We ran PBE on a WGeSi(110) slab (I4mm) (4.6 Å film) and found that its density of states within about 0.2 eV of the Fermi level is 0.904 states/eV per atom.
When BaSrBi6 (P4/mmm) is calculated with MACE-MPA-0 (machine-learned potential), the formation energy is -0.47 eV per atom.
When Ga4InAs5 (gallium indium arsenide) (I-4) is calculated with HSE06@PBE, the theoretical band gap is 0.91 eV. Experimentally, Ga0.8In0.2As (alloy, F-43m) has a band gap of 1.13 eV (film, 300 K, direct; epitaxial single crystal on (100) GaAs, n = 1e17-1e18 cm-3, electroreflectance).
When rock-salt cadmium sulfide is calculated with LDA, the lattice constant a is 5.340 Å. Measurements on CdS (Fm-3m) find a = 5.464 Å (powder).
We ran r2SCAN on the neutral Ge_Mg defect (site 2 of 2) in Mg2TiGeO6 (R3) (40-atom cell) and found that its mean outward shift of the defect site's first shell of neighbours is 0.090 Å and its largest shift of a host atom is 0.128 Å.
When a two-dimensional (2D) nanosheet of Bi2SSeTe (R3m) (2 layers) is calculated with PBE+D3 (remark: doubtful), the ionization potential is 5.39 eV.
We ran SevenNet-0 (machine-learned potential) on Ta2NbC3 (I4/mmm) and found that its shear modulus (Hill average) is 132.7 GPa, its Young's modulus (Hill average) is 348.0 GPa, its elastic constant C11 is 472.4 GPa, its elastic constant C12 is 292.2 GPa, its elastic constant C13 is 155.8 GPa and its elastic constant C33 is 615.3 GPa.
When the (100) surface of NbW2CN2 (C2) (12.1 Å film) is calculated with PBE, the theoretical band gap is 0.00 eV.
We ran PBEsol on a tantalum pentoxide(010) slab (Pmmn) (19.5 Å film) and found that its electron affinity is 4.76 eV. When Ta2O5 (phase not stated) is measured, the electron affinity is 3.3 eV.
We ran PET-MAD-S 1.6 (machine-learned potential) on calcium hydride fluoride (F-43m) and found that its formation energy is -2.44 eV per atom.
We ran PBE on the (010) surface of CdAs (Pbca) (11.7 Å film) (remark: doubtful: it includes the strain energy of another functional's geometry) and found that its surface energy is 0.44 J/m².
We ran PBEsol on the (11-20) surface of Ga3P2Sb (P3m1) (8.0 Å film) and found that its mean distance to the nearest neighbour is 2.386 Å, its distance between the film's outermost nuclei is 7.234 Å and its shortest distance between two atoms is 2.318 Å.
We ran EAM (force field) on an intermetallic CoNiAl2(100) slab (P21) (9.1 Å film) and found that its surface energy is 2.50 J/m².
We ran PET-OMat-S (machine-learned potential) on the neutral Ar_i defect in ZnCd2Hg3S3Te3 (Cm) (36-atom cell, from the pure elements) and found that its formation energy is 1.72 eV.
We ran PBEsol on an intermetallic Mg3Cu5(010) slab (Amm2) (6.0 Å film) and found that its work function is 4.08 eV.
When the La_Mg defect (site 4 of 4) in MgZnO2 (magnesium zinc oxide) (Cm) (1 in 8) is calculated with TPSS, the theoretical widest gap near the Fermi level is 1.835 eV and the theoretical gap between filled and empty levels is 0.000 eV. Measurements on Mg0.5Zn0.5O (alloy) find a band gap of 4.5 eV (film, metastable solid solution).